Calculated properties

At the DFT-HSE06 level, FeLi2O3 in C2/m, #12 shows a calculated energy band gap of 2.60 eV.
At the r2SCAN+rVV10 level, In2SiS5 in Pc, #7 shows a ΔEf of -0.74 eV/atom.
At the DFT-r2SCAN level, MoMg2O5 in P2_1/m, #11 shows a calculated energy band gap of 2.48 eV.
At the r2SCAN+rVV10 level, CrZr2AsSe4 in P3m1 shows a volume per atom of 23.3 Å3/atom.
At the DFT-HSE06 level, Cs3Fe2GaO6 in P21 shows a calculated smallest direct gap of 4.69 eV.
According to DFT-r2SCAN, the (11-23) surface of CrSn in R3 has a surface energy per unit area of 0.72 J/m2.
According to DFT-r2SCAN, ReB2 in P6_3/mmc, #194 has a shear elastic modulus of 289.2 GPa and an elastic modulus (E) of 680 GPa. Experimentally, ReB2 (hexagonal ReB2 type, P63/mmc) has a shear modulus of 273 GPa (295 K, resonant ultrasound spectroscopy) and a Young's modulus of 661 GPa (295 K, resonant ultrasound spectroscopy).
At the DFT-r2SCAN level, Ni2ScB2C in I4/mmm, #139 shows a calculated energy band gap of 0.00 eV. As measured, it has a band gap of 0 eV (a metal, no gap).
At the r2SCAN+rVV10 level, Bi2FeW in P4/nmm, #129 shows a density of 11.75 g/cm^3, an energy above the convex hull of competing phases of 99 meV atom⁻¹, a cohesive energy of 4.50 eV/atom and a total density of states (TDOS) at EF of 0.57 per eV per atom.
At the DFT-r2SCAN level, Na6CaTi7Te14 in P-3 (remark: the magnetic order is undecided) shows a site magnetic moment (max.) of 1.04 μB and a net magnetization of 0.12 T.
According to DFT-r2SCAN, Fe3B4 in Immm, #71 has a net magnetic moment μ of 0.00 μB/atom.
According to r2SCAN+rVV10, WMg2Se5 in P1, #1 has a density of 5.73 g/cm^3, an energy above the convex hull of competing phases of 57 meV atom⁻¹ and a cohesive energy of 4.11 eV/atom.
At the the RPA on the volume (on r2SCAN's orbitals) level, K3BSe3 in P2_1/m, #11 shows a RPA atomic volume of 29.49 Å3/atom.
At the DFT-r2SCAN level, a (112) slab of PdMn3 in P-4m2, #115 shows a surface energy per unit area of 1.78 J/m2.
According to DFT-r2SCAN, La2NbAg in P2/c has a ΔEf of -0.06 eV/atom.
According to DFT-r2SCAN, Ga2Mn3Si4 in Cmcm, #63 has a shear elastic modulus of 111 GPa and an elastic modulus (E) of 257 GPa.
At the DFT-HSE06 level, ordered Zr0.5Ti0.5O2 in C2/c, #15 shows a calculated energy band gap of 4.74 eV. Experiment gives Zr0.5Ti0.5O2 (alloy, Pbcn) a band gap of 3.65 eV (diffuse reflectance at room temperature).
According to DFT-r2SCAN, KSrRhNbO6 in Fdd2 has a ΔEf of -2.29 eV/atom.
According to DFT-r2SCAN, ZnCoB in P2_1/m, #11 has a ΔEf of -0.17 eV/atom.
At the DFT-r2SCAN level, In4B in P4/mmm, #123 shows a ΔEf of 0.13 eV/atom.
According to r2SCAN+rVV10, Fe2TaAs3 in P-6m2, #187 has a volume per atom of 16.5 Å3/atom.
At the DFT-r2SCAN level, NbTiAgO5 in P-1, #2 shows a ΔEf of -2.55 eV/atom.
According to r2SCAN+rVV10, Hg3As4O12Cl2 in P-1 has a shear elastic modulus of 26.5 GPa and an elastic modulus (E) of 66 GPa.
At the r2SCAN+rVV10 level, Ba2Sb in I4/mmm shows a volume per atom of 46.7 Å3/atom.